First-principles data

When unstrained HfO2 (P21/c) is measured, the highest zone-centre phonon is 773 cm⁻¹ (Raman scattering). Calculations on anatase hafnium oxide (-0.5% biaxial strain in the (001) plane) with vdW-DF (remark: without LO-TO splitting) yield a highest zone-center phonon of 651 cm⁻¹. Calculations on Na6Cl5Br in Cmmm (-1.5% biaxial strain in the (010) plane) with r²SCAN yield an electron effective mass of 0.39 electron masses. Calculations on HfZrTi2Si4 in Pm with MACE-MPA-0 (machine-learned potential) yield a volume of 16 Å³ per atom. With GGA-PBEsol, we obtain for SrVBi2 in I4/mmm a volume of 29 Å³ per atom. Calculations on YFe2Si2 in I4/mmm (+2% biaxial strain in the (001) plane) with revTPSS yield a density of states within about 0.2 eV of the Fermi level of 0.790 states/eV per atom. In the lab, InSb (F-43m) shows a volume of 34.12 Å³/atom (diffraction). Calculations on wurtzite InSb in P63mc with BLYP yield a volume of 39 Å³ per atom. Calculations on Ge2Si in Imm2 (at 2 GPa) with GFN1-xTB (tight binding) yield a lowest optical phonon at the zone centre (negative if imaginary) of 67.28 cm⁻¹. With PBE+D3(BJ), we obtain for SnMgO2 in P21/m a formation energy of -1.9 eV per atom.